Calculated properties

HSE run on chalcopyrite CuGaSe2 (space group I-42d) finished: calculated width of the largest electronic gap close to E_F = 1.366 eV, calculated electronic gap between occupied and empty levels = 1.366 eV [experimental value: band gap 1.6 eV]
HSE run on Cd6S2SeTe3 (space group P3m1), neutral vacancy on the Cd sublattice (site 6 of 6), 36-atom cell finished: calculated width of the largest electronic gap close to E_F = 1.006 eV, calculated electronic gap between occupied and empty levels = 0.000 eV, net magnetic moment of the simulation cell (spin only) = 0.000 μB, maximum local spin moment = 0.035 μB
r²SCAN run on CdIn2SnO6 (space group R3) finished: calculated width of the largest electronic gap close to E_F = 1.595 eV, calculated electronic gap between occupied and empty levels = 1.595 eV
LDA run on Mg2Pb2SnS5 (space group R3m), neutral vacancy on the Pb sublattice (site 1 of 2), 30-atom cell finished: calculated width of the largest electronic gap close to E_F = 1.059 eV, calculated electronic gap between occupied and empty levels = 1.059 eV
evGW@r²SCAN run on Na3POS3 (space group Cmc21), neutral O interstitial, 32-atom cell finished: calculated width of the largest electronic gap close to E_F = 5.789 eV, calculated electronic gap between occupied and empty levels = 5.789 eV
PBEsol0 run on MgZn3O4 (space group Cmcm), neutral O vacancy (site 1 of 2), 32-atom cell finished: calculated width of the largest electronic gap close to E_F = 3.644 eV, calculated electronic gap between occupied and empty levels = 3.644 eV [experimental value: Mg0.25Zn0.75O (alloy, wurtzite, P63mc): band gap 3.8 eV (film, 300 K, optical absorption)]
MGGAC run on HfZrSSe3 (space group P3m1), neutral O at an interstitial site, 48-atom cell finished: calculated width of the largest electronic gap close to E_F = 0.388 eV, calculated electronic gap between occupied and empty levels = 0.388 eV
r²SCANh run on BaCdOPo (space group P63mc), neutral vacancy on the O sublattice, 32-atom cell finished: calculated width of the largest electronic gap close to E_F = 1.628 eV, calculated electronic gap between occupied and empty levels = 1.628 eV
r²SCAN0 run on KTlTe2 (space group I4/mcm), Te-site Sb, 1 in 16 (remark: doubtful) finished: calculated width of the largest electronic gap close to E_F = 1.557 eV, calculated electronic gap between occupied and empty levels = 1.557 eV
HSE06+D3(BJ) run on Sn2Ge2S3Se5 (space group P3m1) finished: calculated width of the largest electronic gap close to E_F = 0.420 eV, calculated electronic gap between occupied and empty levels = 0.420 eV
HSE run on AgZn2GaSe4 (space group I-42m), Se-site Cl, 1 in 16 finished: calculated width of the largest electronic gap close to E_F = 1.452 eV, calculated electronic gap between occupied and empty levels = 0.000 eV
r²SCAN run on MgZn6O7 (space group Cm), neutral vacancy on the O sublattice (site 7 of 7), 28-atom cell finished: calculated width of the largest electronic gap close to E_F = 1.941 eV, calculated electronic gap between occupied and empty levels = 1.941 eV
HSE run on CuBiIn4Se8 (space group R3m), neutral vacancy on the Se sublattice (next to 1 Cu and 3 In), 28-atom cell finished: calculated width of the largest electronic gap close to E_F = 0.870 eV, calculated electronic gap between occupied and empty levels = 0.870 eV
GGA-PBEsol run on GaTaO4 (space group Pbcn), Ga-site In, 1 in 8 finished: calculated width of the largest electronic gap close to E_F = 3.006 eV, calculated electronic gap between occupied and empty levels = 3.006 eV [experimental value: undoped GaTaO4 (P2/c): band gap 4.61 eV (powder, diffuse reflectance)]
DD-PBE0 run on ScIn4GaN6 (space group Cm), neutral antisite Sc on the In sublattice (site 3 of 4), 36-atom cell finished: calculated width of the largest electronic gap close to E_F = 1.794 eV, calculated electronic gap between occupied and empty levels = 1.794 eV
r²SCAN run on ScInAl6N8 (space group P3m1) finished: calculated width of the largest electronic gap close to E_F = 1.912 eV, calculated electronic gap between occupied and empty levels = 1.912 eV
GGA-PBEsol run on CdZnS2 (space group Pmm2), neutral vacancy on the Zn sublattice (site 1 of 2), 24-atom cell finished: calculated width of the largest electronic gap close to E_F = 1.320 eV, calculated electronic gap between occupied and empty levels = 0.000 eV
r²SCAN run on Rb2VF2Cl4 (space group C2/m) finished: calculated width of the largest electronic gap close to E_F = 1.108 eV, calculated electronic gap between occupied and empty levels = 1.108 eV
vdW-DF2 run on LaGe2TaO8 (space group I-4), La-site Y, 1 in 4 finished: calculated width of the largest electronic gap close to E_F = 3.261 eV, calculated electronic gap between occupied and empty levels = 3.261 eV
SCAN0 run on MgBi2O6 (space group P42/mnm) finished: calculated width of the largest electronic gap close to E_F = 1.920 eV, calculated electronic gap between occupied and empty levels = 1.920 eV [experimental value: band gap 1.8 eV (approximate, n-type conducting)]
GGA-PBEsol run on Sr3PbTe4 (space group Pmmm), neutral H at an interstitial site, 32-atom cell (remark: doubtful) finished: calculated width of the largest electronic gap close to E_F = 0.512 eV
HSE run on Tl2CdMnF6 (space group Fm-3m), neutral antisite Mn on the Tl sublattice, 30-atom cell (remark: doubtful: the moment doesn't fit the electron count, so bands are partly filled on this k-mesh) finished: calculated width of the largest electronic gap close to E_F = 2.606 eV, calculated electronic gap between occupied and empty levels = 0.000 eV, net magnetic moment of the simulation cell (spin only) = 19.25 μB, maximum local spin moment = 4.646 μB
rev-vdW-DF2 run on NaLiTe (space group P-62m), Bi substituting for Te (next to 6 Li and 3 Na), 16.7% Bi finished: calculated width of the largest electronic gap close to E_F = 1.918 eV, calculated electronic gap between occupied and empty levels = 0.000 eV
B1WC run on La4SSe5 (space group Immm) finished: calculated width of the largest electronic gap close to E_F = 1.463 eV, calculated electronic gap between occupied and empty levels = 1.463 eV
r²SCAN-L run on ZrS2 (space group C2/m), neutral vacancy on the S sublattice (site 2 of 3), 36-atom cell (remark: doubtful: the moment doesn't fit the electron count, so bands are partly filled on this k-mesh) finished: calculated width of the largest electronic gap close to E_F = 1.234 eV, calculated electronic gap between occupied and empty levels = 0.000 eV [experimental value: undoped ZrS2 (P-3m1): band gap 1.82 eV]
HSE run on KCaBr3 (space group R-3), neutral antisite Br on the Ca sublattice, 30-atom cell finished: calculated width of the largest electronic gap close to E_F = 3.730 eV, calculated electronic gap between occupied and empty levels = 1.504 eV, net magnetic moment of the simulation cell (spin only) = 3 μB, maximum local spin moment = 1.086 μB
r²SCAN+D3(BJ) run on ZrS3 (space group P21/m) finished: calculated width of the largest electronic gap close to E_F = 1.458 eV, calculated electronic gap between occupied and empty levels = 1.458 eV [experimental value: optical gap 2.17 eV (monoclinic, single crystal, optical transmission)]
HSE run on Ag4Cu4Ti2SeS7 (space group Cm), middle pair finished: calculated width of the largest electronic gap close to E_F = 2.457 eV, calculated electronic gap between occupied and empty levels = 2.457 eV, energy change ΔE on forming the pair from isolated defects = -0.019 eV
HSE run on In5GaP4Sb2 (space group Cm) finished: calculated width of the largest electronic gap close to E_F = 0.262 eV, calculated electronic gap between occupied and empty levels = 0.262 eV
r²SCAN run on YTaO4 (space group Pmn21), neutral vacancy on the O sublattice (3-fold site), 24-atom cell finished: calculated width of the largest electronic gap close to E_F = 3.280 eV, calculated electronic gap between occupied and empty levels = 0.241 eV [experimental value: undoped YTaO4 (phase not stated): optical gap 5.0 eV (luminescence excitation spectrum)]
GGA-PBEsol run on Ga5Al2PAs6 (space group I-4m2), neutral antisite P on the As sublattice (site 2 of 3), 28-atom cell finished: calculated width of the largest electronic gap close to E_F = 0.863 eV, calculated electronic gap between occupied and empty levels = 0.863 eV
HSE run on CdRh2O4 (space group Fd-3m) finished: calculated width of the largest electronic gap close to E_F = 2.522 eV, calculated electronic gap between occupied and empty levels = 2.522 eV